GdBO₃ (R-3c) by r2SCAN meta-GGA → K0 142 GPa [experimental value: GdBO3 (monoclinic pseudo-vaterite, C2/c): bulk modulus 170 GPa (nanostructure, 300 K, synchrotron powder XRD in diamond anvil cell)]
Zr₂SnO₂ (zirconium tin oxide) (I4/mmm) by r2SCAN meta-GGA → volume per atom 16.0 A^3/atom
β-GaSe by HSE06+D3 → calculated Eg^dir 1.73 eV, calculated SOC-corrected band gap 1.63 eV, D_calc 5.25 g/cm3, E_hull (compound itself excluded from the hull) -85 meV atom⁻¹ [experimental value: smallest direct gap 1.97 eV (powder, diffuse reflectance), band gap 2.0 eV, density 5.03 g/cm³ (hexagonal)]
YHfB₄ (yttrium hafnium boride) (P6/mmm), (10-12) facet by r2SCAN meta-GGA → surface energy 2.45 J/m²
BeF₂ (beryllium fluoride) (P-1), (1-11) facet by r2SCAN+rVV10 → surface energy 0.54 J/m²
La₅Bi₃ intermetallic (P6₃/mcm) by r2SCAN+rVV10 → shear modulus G 28 GPa, modulus of elasticity 72 GPa
LaAuAl6 (P4/mmm) by r2SCAN meta-GGA → shear modulus G 45 GPa, modulus of elasticity 115 GPa
LiTa₃Os₄ intermetallic (I4/mmm) by r2SCAN meta-GGA → E_hull (compound itself excluded from the hull) -43 meV atom⁻¹, Fermi-level density of states 0.13 per eV per atom
SrRh2Bi2 (P4/nmm), (103) surface by r2SCAN+rVV10 → surface energy 0.91 J/m²
SrCuMgGaSe₄ (I-4) by r2SCAN meta-GGA → net spin moment 0.00 μB/atom
Ba₃AgSbO₆ (R-3c) by HSE06 hybrid DFT → calculated Eg^dir 3.93 eV, calculated SOC-corrected band gap 3.54 eV
VIr₃ intermetallic (Pm-3m) by r2SCAN meta-GGA → mean energy for a set of vacant lattice sites 2.64 eV
Cu5O5N (P-1), (001) surface by r2SCAN+U+rVV10 → surface energy 1.05 J/m²
monoclinic MoO₂ by r2SCAN meta-GGA (remark: the magnetic order is undecided) → maximum on-site magnetic moment 0.25 μB, μ0M 0.00 T, absolute value of the spin polarization at EF 0.00 %, energy advantage of parallel spin alignment over the best alternative arrangement -3.1 meV per magnetic atom
Zr₄SnS₈ (zirconium tin sulfide) (R-3m) by r2SCAN meta-GGA → K0 43 GPa
RbNaLiTlF6 (P21) by r2SCAN meta-GGA → self-trapped electron level depth 3.18 eV, self-trapping energy EST for electrons 1.32 eV, self-trapping energy of a metal- or metalloid-centered electron polaron 1.32 eV
ScZr4N5 (I4/m) by r2SCAN meta-GGA → net spin moment 0.00 μB/atom
TaCoNi2 (I4/mmm), (110) surface by r2SCAN meta-GGA → surface energy 2.91 J/m²
Y₃Ga₅O₁₂ (yttrium gallium oxide) (Ia-3d), (100) facet, alt. termination by r2SCAN meta-GGA (remark: may be polar) → surface energy 2.07 J/m²
Mg₃HgSe₄ (magnesium mercury selenide) (P-43m), interstitial Ag (Agᵢ) by r2SCAN+rVV10 → relaxation volume Ω_rel of an interstitial silver atom 22.1 Å3, change in total magnetization of the cell upon insertion of one Ag atom 0.00 μB
Li₂TeO₄ (C2/c) by r2SCAN+rVV10 → me* 0.65 m_e
Li3VO4 (I-42m) by DFT (PBEsol) → K0 68 GPa
MgMn₂Cr₂Te₅ (magnesium manganese chromium telluride) (P6₃/mmc) by r2SCAN meta-GGA → volume per atom 24.3 A^3/atom
Zn₆CF₁₆ (I-43m) by r2SCAN meta-GGA → volume per atom 22.9 A^3/atom